Calculated properties

When 2H-LiTaS2 (P63/mmc) is calculated with optB88-vdW, the lowest zone-center optical phonon frequency (negative if imaginary) is 48.88 cm^-1.
We ran r²SCAN on orthorhombic Cu2AgO4 (Imma) ((010) in-plane biaxial strain of -0.5%) and found that its calculated bandgap energy is 0.00 eV.
We ran PBEsol on hexagonal Cu2Ni7 (P-62m) and found that its ΔH_f is 0.09 eV/atom.
When 15R-silicon carbide (R3m) (-1.6% uniaxial strain parallel to [1-100]) is calculated with r²SCAN, the average electron effective mass is 0.35 m₀. In experiments on unstrained SiC (15R, R3m), the electron mass is 1 m_e.
When monoclinic GaPd6Ca2 (C2/m) (+2% uniaxial strain parallel to [100]) is calculated with HISS, the calculated bandgap energy is 0.00 eV.
We ran optB88-vdW+SOC on tetragonal GaAu4Mg3 (P4/mmm) and found that its DOS near E_F (about ±0.2 eV) is 0.286 states/eV per atom.
We ran HSE06 on Ruddlesden-Popper barium orthostannate and found that its calculated E_g^dir is 4.808 eV, its G_VRH is 56.67 GPa, its Hill-averaged Young's modulus is 144.9 GPa, its C11 is 196.8 GPa, its C12 is 55.08 GPa and its C13 is 71.61 GPa.
We ran EAM (force field) on L10 NiFe (remark: without LO-TO splitting) and found that its maximum zone-center phonon frequency (no LO-TO splitting) is 511 cm^-1.
When beta-tin selenide is calculated with r2SCAN+rVV10, the calculated bandgap energy is 0.24 eV. Experiment gives SnSe (Pnma) a band gap of 0.88 eV (polycrystal, 95% dense, UV-Vis-NIR reflectance).
When monoclinic ZnNaRbSe2 (C2/c) is calculated with mBEEF, the calculated E_g^dir is 2.684 eV.
We ran r²SCAN on tetragonal NiCa2O3F (P4/nmm) and found that its bulk modulus B_0 is 131 GPa.
When trigonal Al3CoNi2 (P3m1) is calculated with r²SCAN, the ΔH_f is -0.19 eV/atom.
We ran r²SCAN on monoclinic Bi2In4Ba (C2/m) and found that its DOS near E_F (about ±0.2 eV) is 0.501 states/eV per atom.
We ran HSE06 on orthorhombic Co2TiZr2Si3 (Cmc21) and found that its DOS near E_F (about ±0.4 eV) is 0.504 states/eV per atom.
We ran HSE06 on trigonal Ga3In3P2As4 (P3m1) and found that its ΔH_f is -0.38 eV/atom.
We ran SevenNet-0 (machine-learned potential) on tetragonal Ga3Co2Ni (P4/mmm) (remark: doubtful: it relaxed to a cell whose proportions differ from the given one's by over 8%) and found that its lowest zone-center optical phonon frequency (negative if imaginary) is 102.0 cm^-1.
When triclinic C26H26Br2N2Te3 (P-1) is calculated with HISS, the calculated bandgap energy is 1.40 eV.
We ran GW (G0W0@HSE06) on monoclinic CdMgCa2Sr2P4 (Cm) (+2% strain along the [100] axis, no transverse cell relaxation) and found that its calculated E_g^dir is 2.240 eV.
When cubic SnPt2Cr (Fm-3m) is calculated with r²SCAN (remark: not the ground state), the total magnetic moment per atom is 0.99 μ_B/atom.
When NbW2S3Se3 (P3m1) is calculated with LDA, the DOS near E_F (about ±0.2 eV) is 0.311 states/eV per atom.
When cubic FeMnRb2C6N6 (Fm-3m) is calculated with mBEEF (remark: doubtful: it includes the strain energy of another functional's geometry), the ΔH_f is -0.31 eV/atom.
When LiBaAgHfS4 (P-42c) is calculated with MS1, the median energy of optical transitions is 6.093 eV.
We ran PBEsol on tetragonal Cd3Fe4Ge (P4/mmm) (in the unit cell of Fe4Al3Ge) and found that its total magnetic moment per atom is 0.61 μ_B/atom.
We ran PBEsol on Mn4Co3Fe (P4/mmm) and found that its total magnetic moment per atom is 1.87 μ_B/atom.